Calculated properties

Q: What does r2SCAN give for ZrGeO4 (P4/nbm) (+2% biaxial strain in the (001) plane, other dimensions held)?
A: The calculated E_gap is 3.88 eV.

Task: estimate the DD-r2SCANH result for C17H10FN3O2 (P-1) (at 1.5 GPa).
Answer: calculated E_gap 3.98 eV

Task: estimate the HSE06 result for ZnO (#156) (+3.6% isotropic strain within the (0001) plane).
Answer: calculated E_gap 2.39 eV
As measured, unstrained ZnO (P63mc) has a band gap of 3.25 eV (direct).

Q: What does LDA give for Pb₃CdSnTe₅ (#160) (-0.8% isotropic strain within the (0001) plane)?
A: The calculated E_gap is 0.28 eV.

Q: What does r2SCAN give for In₃ScO₆ (#148)?
A: The calculated E_gap is 2.49 eV.

Q: What does HLE16 give for Ca₃BiClBr₂ (#123)?
A: The calculated E_gap is 2.03 eV.

Q: What does LDA give for Ba₂GdSbO₆ double perovskite?
A: The calculated E_gap is 3.57 eV.
In experiments on it, the band gap is 4.46 eV (UV-Vis reflectance).

Q: What does TPSS give for antiperovskite Sc₃InN?
A: The calculated E_gap is 0.00 eV.

Q: What does vdW-DF2 give for HfZr₂Ni₄Ge₄ (#71) (+1% uniaxial deformation along [100])?
A: The calculated E_gap is 0.00 eV.

Task: estimate the LDA result for ordered Mg₀.₈Hg₀.₂Se (#166) (with the lattice vectors of Mg₄HgS₅).
Answer: calculated E_gap 0.16 eV

Task: estimate the HSE06 result for KMnBiCl6 (P312).
Answer: calculated E_gap 4.58 eV

Task: estimate the r2SCAN0 result for BaFeS₂O₈ (#164) (+1.5% uniaxial deformation along [0001]).
Answer: calculated E_gap 5.18 eV

Q: What does PBEsol give for MnB (Cmcm)?
A: The calculated E_gap is 0.00 eV.
Experimentally, MnB (Pnma) has a band gap of 0 eV (a metal, no gap).

Task: estimate the WC result for Sc5Ag4Sn (P4/mmm) (on the lattice of Sc5Ag4Al).
Answer: calculated E_gap 0.00 eV

Task: estimate the HSE12 result for ZrSi₄C₅ (#156).
Answer: calculated E_gap 1.88 eV

Q: What does HSE06 give for RhNiZnGa (#216) (biaxially strained by +3.6% in the (110) plane, cell otherwise fixed)?
A: The calculated E_gap is 0.00 eV.

Q: What does B1WC give for FePSe (#14) (-1.5% uniaxial deformation along [001])?
A: The calculated E_gap is 1.29 eV.

Task: estimate the revPBE0 result for NiN4H6O4 (C2/m) (at 2 GPa).
Answer: calculated E_gap 4.38 eV

Task: estimate the r2SCAN result for Cu2Cr3NbS8 (R-3m).
Answer: calculated E_gap 0.00 eV

Task: estimate the rev-vdW-DF2 result for WAl₈ (#139) (+2% isotropic strain within the (001) plane).
Answer: calculated E_gap 0.00 eV

Task: estimate the HSE06+D3(BJ) result for Ga5Al3Te3Se5 (P3m1).
Answer: calculated E_gap 1.25 eV

Task: estimate the PBE0@PBE result for ordered Ba₀.₅Sr₀.₅ZrO₃ (#44) (uniaxial [100] strain of +2%, laterally clamped).
Answer: calculated E_gap 5.97 eV

Q: What does TASK give for Ba2TlSbO6 (Fm-3m) (-3% biaxial strain in the (001) plane)?
A: The calculated E_gap is 1.16 eV.

Q: What does WC give for AgCuS (#63) (-1% isotropic strain within the (001) plane)?
A: The calculated E_gap is 0.15 eV.
As measured, unstrained AgCuS (room-temperature orthorhombic (beta), Cmc21) has a band gap of 1.25 eV (powder, 300 K, diffuse reflectance).

Q: What does GW (G0W0@r2SCAN) give for SrCaTe4 (P4/nbm)?
A: The calculated E_gap is 1.20 eV.

Q: What does HSE06 give for Pt₂Al₃ (#164) (uniaxial [112̄0] strain of +2%, laterally clamped)?
A: The calculated E_gap is 0.00 eV.

Task: estimate the HSE06 result for chalcopyrite CdSnAs₂ (+1.5% isotropic strain within the (110) plane).
Answer: calculated E_gap 0.19 eV
Experiment gives unstrained CdSnAs2 (chalcopyrite, I-42d) a band gap of 0.26 eV.

Task: estimate the HSE06 result for Cs₂NaNF₆ (#225) (at a pressure of 3 GPa).
Answer: calculated E_gap 4.25 eV

Q: What does LDA give for zincblende GaSb (-2.4% isotropic strain within the (001) plane) (remark: doubtful: the gap is so narrow that the bands may be crossed or inverted)?
A: The calculated E_gap is 0.14 eV.
As measured, unstrained GaSb (F-43m) has a band gap of 0.68 eV (300 K).

Q: What does HSEsol give for Sr2CaSe3 (Cmcm) (+1.12% shear strain between [001] and [010])?
A: The calculated E_gap is 2.52 eV.

Q: What does WC give for CoNi₂Pd (#123) (-1% isotropic strain within the (001) plane)?
A: The calculated E_gap is 0.00 eV.

Task: estimate the HSE06+D3(BJ) result for ZrSn₂S₆ (#148).
Answer: calculated E_gap 1.25 eV